DFT results

HgW2Se4 in P-3m1 was studied in HSE06 with spin-orbit coupling, where its Eg,dir − Eg (HSE06+SOC) equals 0.30 eV and its HSE06 energy gap without minus with spin-orbit interaction equals 0.13 eV. the Ni3Rh8(2 0 1) surface in No. 12 was studied in DFT-r2SCAN, where its WF equals 4.77 eV. Within DFT-r2SCAN, CaCuZn2 in No. 63 is found to have a ΔHf of -0.24 eV per atom. Ni2Rh2Ir in C2/m (wavelength: 633, thickness: 10) was studied in r²SCAN, from the optical spectrum, where its plasma frequency ωp of the free electrons equals 5.73 eV. TiWO5 in No. 2 was studied in r²SCAN+U (remark: without LO-TO splitting), where its highest optical phonon frequency at Γ equals 966 cm⁻¹. Within rev-vdW-DF2, ordered W0.5Mo0.5Se1.5S0.5 in No. 156 is found to have a calculated density of 7.65 g/cm3 and an energy above the convex hull of competing phases of 22 meV atom⁻¹. Within r²SCAN+DMFT at 600 K with no U on the anions and a fixed double counting, paramagnetic, from the conductivity under 0.5 eV, TiTaO4 in No. 35 (double counting: fixed, bands: r2scan, kelvin: 600, wavelength: 5000) is found to have a DMFT plasma energy from the partial conductivity sum rule with a cutoff of 0.5 eV of 1.77 eV. Zn2TiO4 in Imma was studied in r²SCANh (remark: without LO-TO splitting), where its highest optical phonon frequency at Γ equals 704 cm⁻¹. When Zn2TiO4 (alloy, Fd-3m) is measured, the highest zone-centre phonon is 721 cm⁻¹ (295 K, polarized Raman). GeAt2 in P-3m1 was studied in HSE06, on the structure from r²SCAN+rVV10, where its high-frequency dielectric constant (HSE06) equals 8.99. Cs6Sn2O7 in No. 14 was studied in DFT-r2SCAN, where its computed Eg equals 3.08 eV. Within DFT-r2SCAN, Rb5AlO4 in No. 61 is found to have a ΔHf of -1.79 eV per atom. Within DFT-r2SCAN, RbLi2I3 in No. 44 is found to have an electronic dielectric permittivity εel (r2SCAN meta-GGA) of 3.12.